DFT results

* CaMgIn₂Al (#119): MACE-MPA-0 (machine-learned potential) (remark: without LO-TO splitting) top optical phonon 216 cm-1
* C₁₄H₁₀Ga₂Cl₄O₄ (#2): r2SCAN+D4 energy of formation -0.5 eV/atom
* B₅AlN₄Sb₂ (#146): GGA-PBEsol energy of formation -0.1 eV/atom
* Cs₂RbRhO₆ (#225): GGA-PBEsol density of states within about 0.2 eV of the Fermi level 1.333 states/eV per atom
* Cu₂CdGeSe₃Te (#8): DFT-LDA theoretical band gap 0.0 eV
* zinc-blende Si₀.₅Ge₀.₅ (#216), +1% uniaxial deformation along [001]: PET-OMat-S (machine-learned potential) energy relative to the unstrained cell 0.751 meV/atom, uniaxial stress, positive in tension 1.063 GPa
* L1₁-ordered PtCu, -1.5% uniaxial deformation along [112̄0]: GGA-PBEsol density of states within about 0.2 eV of the Fermi level 0.421 states/eV per atom, mean Fermi velocity 7.540 10⁵ m/s, energy relative to the unstrained cell 2.823 meV/atom, uniaxial stress, positive in tension -4.559 GPa
* MgY₂SiSe₆ (#148): GGA-PBEsol energy of formation -1.2 eV/atom
* Ba₂CoPtN (#123): RPA@r2SCAN (remark: not the ground state; doubtful) energy of formation -0.5 eV/atom
* Ta₂WCo₅ (#47), under 8 GPa pressure: SevenNet-0 (machine-learned potential) volume 12 Å³/atom
* TaWSSe3 (P-3m1): rVV10 elastic constant C33 57.81 GPa, elastic constant C44 9.46 GPa, Poisson's ratio (Hill average) 0.274
* Na₂MnS₂ (#72): HISS (remark: not the ground state) hole mass (harmonic mean over directions) 0.863 m_e, largest spin moment on one atom 4.493 μB
* ScSiSe3 (Cmc21): DFT-LDA density of states within about 0.2 eV of the Fermi level 0.216 states/eV per atom
* NpSn₃ (#221), (001) in-plane biaxial strain of +4.5%: PBEsol+SOC density of states within about 0.4 eV of the Fermi level 1.511 states/eV per atom, largest spin moment on one atom 3.299 μB, largest orbital moment on one atom, in size 2.939 μB; vs measured: unstrained NpSn3 (AuCu3 type, Pm-3m): ordered moment 0.29 μB (for Np, from Mössbauer effect, not neutrons)
* UCu₂Si₂ (#129), (100) in-plane biaxial strain of +2%: SevenNet-l3i5 (machine-learned potential) energy relative to the unstrained cell 6.993 meV/atom, mean in-plane stress, positive in tension 3.516 GPa
* CdHgZn₂S₄ (#6): HSE06 hybrid DFT theoretical smallest direct gap 1.962 eV
* Ga2AlN3 (Cm), Cm order with 50% unlike pairs: GGA-PBEsol volume 11 Å³/atom
* Ba₂P₂O₇ (#12): GGA-PBEsol volume 16 Å³/atom; vs measured: Ba2P2O7 (Pnma): volume 16.33 Å³/atom (298 K, diffraction)
* TiIn₂AlO₆ (#146), (0001) in-plane biaxial strain of +1%: GGA-PBEsol density of states within about 0.2 eV of the Fermi level 0.365 states/eV per atom, spin polarisation near the Fermi level 73.51 %, largest spin moment on one atom 0.498 μB, energy relative to the unstrained cell 2.161 meV/atom, mean in-plane stress, positive in tension 3.504 GPa
* AuAg2SnBi (P3m1): GGA-PBEsol lowest optical phonon at the zone centre (negative if imaginary) 62.91 cm⁻¹, reflectance at 589 nm 80.19 %, refractive index at 589 nm 1.640, extinction coefficient at 589 nm 5.113, refractive index at 193 nm 0.732, extinction coefficient at 193 nm 1.700
* Ga₂Al₄N₃As₃ (#8), -1% uniaxial deformation along [010]: mBEEF density of states within about 0.4 eV of the Fermi level 0.069 states/eV per atom
* NbFe₂Al (#123): GGA-PBEsol elastic Debye temperature 538.6 K
* YScGa₂N₄ (#119): r2SCANh onset of strong absorption (10 per μm) 3.703 eV, reflectance at 589 nm 23.38 %, refractive index at 589 nm 2.872, extinction coefficient at 589 nm 0.000, refractive index at 193 nm 3.045, extinction coefficient at 193 nm 1.749
* TaMo₃Pt₂Co₂ (#42): GGA-PBEsol volume 14 Å³/atom
* CrTe₃ (#11): optB88-vdW net moment 0.5 μB/atom
* ScGaO₃ (#15): r2SCAN meta-GGA volume 12 Å³/atom
* Hf3V2In3 (Immm): MACE-MPA-0 (machine-learned potential) volume 20 Å³/atom
* ordered Sn₀.₃Si₀.₇ (#8): PET-OMat-S (machine-learned potential) energy of formation 0.1 eV/atom
* trirutile Li₂TiF₆: PET-OMat-S (machine-learned potential) volume 11 Å³/atom; vs measured: volume 10.64 Å³/atom (diffraction)
* Pd₅Ga (#59): r2SCAN meta-GGA density of states within about 0.4 eV of the Fermi level 0.856 states/eV per atom, shear modulus (Hill average) 23.23 GPa, Young's modulus (Hill average) 66.82 GPa, Poisson's ratio (Hill average) 0.438, longitudinal speed of sound in a polycrystal 4.324 km/s, transverse speed of sound in a polycrystal 1.432 km/s
* A15 Nb3Si (Pm-3n), -2.25% biaxial strain in the (001) plane, other dimensions held: HSE06 hybrid DFT theoretical band gap 0.0 eV; vs measured: unstrained Nb3Si (A15, Pm-3n): band gap 0 eV (a metal, no gap)
* TaMoCo5Pt (C2): PET-OMat-S (machine-learned potential) shear modulus (Hill average) 119.9 GPa, Young's modulus (Hill average) 307.1 GPa, highest zone-centre vibration of the computed cell 279.9 cm⁻¹, energy relative to the Amm2 order -0.133 meV/atom, Poisson's ratio (Hill average) 0.281, longitudinal speed of sound in a polycrystal 5.550 km/s